Computed values

At the optB88-vdW level, AuSbO2 (P63/mmc, no. 194) shows an average volume per atom of 18.0 Å³ per atom.

At the r²SCAN level, Co2NbTi3 (P4/mmm, no. 123) shows an average volume per atom of 14.4 Å³ per atom.

According to HSE12s+SOC, Al2CuIr (Cmme, no. 67) (at 1.5 GPa) has an average volume per atom of 13.1 Å³ per atom.

At the MACE-MPA-0 (machine-learned potential) level, CuPtBa2Sb2 (P-6m2, no. 187) (-3% biaxial strain in the (0001) plane) shows an average volume per atom of 28.8 Å³ per atom.

At the SG4 level, ZnTe (P6422) shows an average volume per atom of 24.9 Å³ per atom. In experiments on ZnTe (F-43m), the volume is 28.22 Å³/atom (diffraction).

At the GGA-PBEsol level, Pd4TiHf2As4 (Pm, no. 6) shows an average volume per atom of 17.0 Å³ per atom.

At the PET-MAD-S 1.6 (machine-learned potential) level, SnGe (C2/m) (+1.6% biaxial strain in the (001) plane) shows an average volume per atom of 29.5 Å³ per atom.

At the AM05 level, rock-salt HgO (Fm-3m, no. 225) shows an average volume per atom of 14.3 Å³ per atom. Experiment gives HgO (Imm2) a volume of 16.13 Å³/atom (diffraction).